DFT results

* monoclinic Li<sub>2</sub>ZrO<sub>3</sub> (C2/c), +0.5% biaxial strain in the (001) plane: DFT (PBE) electron effective mass 0.78 m₀
* InF<sub>3</sub> (R-3c): GW (G0W0 from PBE) calculated minimum vertical band gap 7.512 eV; vs experiment: band gap 8.2 eV
* Pd5InAs (P4/mmm), +1% biaxial strain in the (001) plane: DFT (PBE) density of electronic states g(E) within roughly 0.2 eV on either side of the Fermi level 0.192 states/eV per atom, strain energy E<sub>s</sub> 2.158 meV atom⁻¹, mean in-plane stress σ<sub>∥</sub> (positive = tensile) 2.057 GPa
* Sb2SeTe2, sheet, +2.4% biaxial strain in its plane: DFT-LDA (remark: without LO-TO splitting) maximum zone-center phonon frequency (no LO-TO splitting) 177 cm^-1
* TiW2TaSi4 (Pmm2): DFT-LDA average volume per atom 14.6 Å^3/atom
* γ′-Ni<sub>3</sub>Al, +0.8% uniaxial strain along [001]: DFT (PBEsol) density of electronic states g(E) within roughly 0.2 eV on either side of the Fermi level 0.906 states/eV per atom, average Fermi velocity 2.379 10⁵ m/s, spin polarisation near the Fermi level -39.01 %, maximum site-projected spin moment 0.239 μB, strain energy E<sub>s</sub> 0.272 meV atom⁻¹, tension-positive uniaxial stress 1.090 GPa; vs experiment: unstrained Ni3Al (cubic Cu3Au type (L1_2), Pm-3m): ordered moment 0.075 μB (for Ni, magnetisation)
* TiWS<sub>2</sub>Se<sub>2</sub>, ultrathin sheet: PET-OMat-S (machine-learned potential) formation energy from the elements -0.81 eV/atom
* Na<sub>2</sub>Zn (I4/mcm), on the lattice of Na2Au: revPBE (remark: doubtful) density of electronic states g(E) within roughly 0.2 eV on either side of the Fermi level 0.402 states/eV per atom
* TiWAl (Fmm2), -1.6% uniaxial strain along [010]: PW91 density of electronic states g(E) within roughly 0.2 eV on either side of the Fermi level 0.848 states/eV per atom, strain energy E<sub>s</sub> 3.073 meV atom⁻¹, tension-positive uniaxial stress -3.619 GPa
* PdCu<sub>5</sub>Sn<sub>6</sub> (P-3m1): PET-OMAD-S (machine-learned potential) (remark: without LO-TO splitting) maximum zone-center phonon frequency (no LO-TO splitting) 232 cm^-1
* alpha-Ta2C (P-3m1), -1% biaxial strain in the (0001) plane: DFT (PBEsol) ε<sub>zz</sub> (z normal to the (0001) plane) 0.598 %
* Ta<sub>3</sub>FeS<sub>6</sub> (P6<sub>3</sub>22), -1.5% uniaxial strain along [0001]: DFT (PBE) total magnetic moment per atom 0.00 μB/atom
* HfTi<sub>2</sub>TaSi<sub>8</sub> (Pm), at 4 GPa: DFT (r2SCAN) unit cell dimension a 7.087 Å, b lattice parameter 3.573 Å, c 7.078 Å, volumetric mass density 6.505 g/cc, avg. NN distance r<sub>NN</sub> 2.493 Å, shortest Ta–X distance (X in the first shell) 2.604 Å
* CsRbW<sub>4</sub>N<sub>12</sub> (F-43m): PET-OMAD-S (machine-learned potential) average volume per atom 16.2 Å^3/atom
* HfNbSi<sub>2</sub> (Pmc2<sub>1</sub>): PET-OMAD-S (machine-learned potential) average volume per atom 15.9 Å^3/atom
* Ga<sub>4</sub>N<sub>3</sub>As (Cm): DFT-LDA density of electronic states g(E) within roughly 0.2 eV on either side of the Fermi level 0.076 states/eV per atom
* ZnCuRh<sub>4</sub>O<sub>8</sub> (F-43m): DFT (PBEsol) density of electronic states g(E) within roughly 0.4 eV on either side of the Fermi level 0.395 states/eV per atom
* Ti<sub>4</sub>Hf<sub>2</sub>CN (P-3m1), on the lattice of Ti4V2CN: r²SCAN+rVV10 density of electronic states g(E) within roughly 0.2 eV on either side of the Fermi level 0.630 states/eV per atom
* NbSbO5 (Cc): DFT (PBE) unit cell dimension a 13.10 Å, b lattice parameter 4.890 Å, c 5.515 Å, volumetric mass density 5.687 g/cc, avg. NN distance r<sub>NN</sub> 1.926 Å, β (conventional cell) 103.0 degrees
* Ta<sub>2</sub>O<sub>5</sub> (Cmmm), +0.8% biaxial strain in the (001) plane: SCAN (remark: doubtful) electron effective mass 0.42 m₀
* YScIn<sub>2</sub>N<sub>4</sub> (R-3m), -3% uniaxial strain along [11-20]: MACE-MPA-0 (machine-learned potential) strain energy E<sub>s</sub> 8.924 meV atom⁻¹, tension-positive uniaxial stress -7.564 GPa
* CdS, ultrathin sheet: DFT (PBEsol) ionization potential 5.23 eV
* TaVCSi (R3m): DFT (PBE) density of electronic states g(E) within roughly 0.2 eV on either side of the Fermi level 0.906 states/eV per atom
* BeO (Fm-3m): PBEsol+D3(BJ) energy relative to the P42/mnm phase 375.0 meV atom⁻¹